DFT results

* orthorhombic RuCu [Pmma]: HSE06 hybrid DFT (remark: without LO-TO splitting) highest zone-center phonon frequency 261 cm⁻¹
* FeNiF6 [R-3]: r2SCAN meta-GGA (remark: doubtful: the run may have ended in a false, metastable or unconverged electronic or spin state; without LO-TO splitting) highest zone-center phonon frequency 518 cm⁻¹
* tetragonal YInOSe2 [P4/nmm]: DFT-LDA formation energy -1.9 eV per atom
* tetragonal LiKAl2S4 [I-4]: PET-MAD-S 1.6 (machine-learned potential) volume 23 Å³ per atom
* IrPdCuAl [F-43m]: MACE-MPA-0 (machine-learned potential) formation energy -0.5 eV per atom
* cubic HfVF6 [Fm-3m]: DFT (PBEsol) largest spin moment on one atom 2.314 μB
* hexagonal KAgSe [P63/mmc]: DFT (PBEsol) volume 27 Å³ per atom [measured: KAgSe (P4/nmm): volume = 25.84 Å³/atom (diffraction)]
* tetragonal Ga2S2Te [I41md], (110)-plane biaxial strain: -0.75%: r2SCAN meta-GGA lattice constant a 7.130 Å, lattice constant c 10.15 Å, density 4.262 g/cm³, mean distance to the nearest neighbour 2.346 Å, shortest distance from Te to its first shell of neighbours 2.561 Å, longest distance from Te to its first shell of neighbours 2.561 Å
* chalcopyrite ZnSnAs2 [I-42d]: PET-MAD-S 1.6 (machine-learned potential) lowest optical phonon at the zone centre (negative if imaginary) 71.85 cm⁻¹
* Co2NiSi3P6 [C2], at 8 GPa: DFT (PBEsol) (remark: without LO-TO splitting) highest zone-center phonon frequency 564 cm⁻¹
* rhombohedral Ni3Zn3Al [R-3m]: r2SCAN+rVV10 (remark: doubtful) density of states within about 0.2 eV of the Fermi level 0.335 states/eV per atom
* trigonal SrAg2Se2 [P-3m1]: optB88-vdW elastic constant C13 38.02 GPa, elastic constant C33 75.91 GPa, elastic constant C44 14.72 GPa, Poisson's ratio (Hill average) 0.351, longitudinal speed of sound in a polycrystal 3.532 km/s, transverse speed of sound in a polycrystal 1.692 km/s
* hcp Ni, shear strain of +1.5% between the [1-100] and [11-20] directions: MGGAC density of states within about 0.2 eV of the Fermi level 1.019 states/eV per atom, mean Fermi velocity 3.677 10⁵ m/s, spin polarisation near the Fermi level -72.68 %, largest spin moment on one atom 0.714 μB [measured: unstrained Ni (Fm-3m): ordered moment = 0.62 μB (for Ni, neutron scattering)]
* monoclinic Mg2BeHg3Se3Te3 [Cm]: HISS mean electron effective mass 0.12 electron masses
* trigonal Ca2Au2AsBi [P3m1]: DFT (PBEsol) volume 23 Å³ per atom
* hexagonal Nb3AlC2 [P63/mmc]: HISS volume 13 Å³ per atom
* Ba4CaTe5 [I4/mmm]: PET-OMat-S (machine-learned potential) elastic constant C44 11.61 GPa, Poisson's ratio (Hill average) 0.257, longitudinal speed of sound in a polycrystal 3.275 km/s, transverse speed of sound in a polycrystal 1.874 km/s, elastic Debye temperature 177.7 K
* NaTlSe2S [Cm]: HSE06 hybrid DFT formation energy -0.5 eV per atom
* rhombohedral Ba2AgP [R3m]: DFT-LDA bulk modulus 31 GPa
* orthorhombic Mg2La3Zn [Cmmm]: r2SCAN meta-GGA volume 30 Å³ per atom
* cubic LiCu3 [Pm-3m], shear strain of +2.4% between the [110] and [001] directions: SevenNet-0 (machine-learned potential) lowest optical phonon at the zone centre (negative if imaginary) 166.7 cm⁻¹
* beta1-Cu3Al [Fm-3m], +1.5% uniaxial strain parallel to [111]: r2SCAN+D3(BJ) volume 12 Å³ per atom
* rhombohedral In2Al3P4As [R3m]: DFT (PBEsol) volume 23 Å³ per atom
* orthorhombic B3AlP3As [Amm2], at 4.5 GPa: r2SCAN meta-GGA density of states within about 0.2 eV of the Fermi level 0.021 states/eV per atom
* KRb3In4Pb2Sn2 [I4mm]: r2SCAN+rVV10 energy of mixing from Rb2In2PbSn and K2In2PbSn in the P4mm structure 1.241 meV/atom
* hexagonal Hf3Sn [P63/mmc]: DFT (PBEsol) lowest optical phonon at the zone centre (negative if imaginary) 48.93 cm⁻¹
* monoclinic Lu2Si2O7 [C2/m]: WC formation energy -3.3 eV per atom
* Cd2SnO4 [Pbam], +3.6% shear strain between [001] and [010]: DFT (PBEsol) energy relative to the unstrained cell 2.688 meV/atom, shear stress 1.892 GPa
* W3Mn [Cmmm]: DFT (PBEsol) net magnetic moment 0.4 μB per atom
* tetragonal Sr2NaLaIr [P4/mmm]: r2SCAN-L volume 40 Å³ per atom
* orthorhombic NbNi5 [Cmmm]: optB86b-vdW (remark: doubtful: it includes the strain energy of another functional's geometry) formation energy -0.2 eV per atom
* monoclinic LaCN2Cl [P21/m]: r2SCAN meta-GGA lowest optical phonon at the zone centre (negative if imaginary) 75.28 cm⁻¹, mean electronic relative permittivity 4.411, long-wavelength refractive index (mean over directions) 2.100